DFT results

When LiSi2N3 (Cmc21) is calculated with r2SCAN+SOC, the r2SCAN gap with the coupling is 5.75 eV. Experimentally, it has a band gap of 6.4 eV (powder). When Ca3Rh3Ge8 (C2/m) is calculated with DFT (r2SCAN), the unscreened plasma energy of free electrons is 2.98 eV, the least unscreened plasma energy over polarisations is 2.23 eV, the lowest plasmon is 15.82 eV, the plasmonic quality −ε1/ε2 at 633 nm is 0.04, the sunlight absorbed by an opaque piece is 42 % and the daylight through a 10 nm film is 23 %. We ran DFT (r2SCAN) on RhSb (Pnma) and found that its elastic constant (C11) is 221 GPa, its elastic constant (C12) is 137 GPa, its elastic constant (C13) is 112 GPa, its elastic constant (C22) is 219 GPa, its elastic constant (C23) is 103 GPa and its elastic constant (C33) is 187 GPa. When EuPb2P2 (R-3m) is calculated with r2SCAN+rVV10, the volume is 27.5 Å³ per atom. We ran DFT (r2SCAN) on MgPtCuAu (Pmmm) and found that its elastic constant (C44) is 95.3 GPa, its elastic constant (C55) is 81.5 GPa and its elastic constant (C66) is 70.4 GPa. We ran DFT (r2SCAN) on Y4Zr3O12 (P-1) and found that its elastic constant (C24) is 7.1 GPa, its elastic constant (C25) is -7.5 GPa, its elastic constant (C26) is 2.8 GPa, its elastic constant (C34) is 18.5 GPa, its elastic constant (C35) is -4.1 GPa and its elastic constant (C36) is -7.3 GPa. When ScMg2Sn2 (Cmcm) is calculated with DFT (r2SCAN), the wavelength (dip in reflectance) is 740 nm and the reflectance (dip in reflectance) is 63 %. We ran DFT (r2SCAN) on MnPdPt2 (I4/mmm) and found that its states at the Fermi level is 1.10 per eV per atom.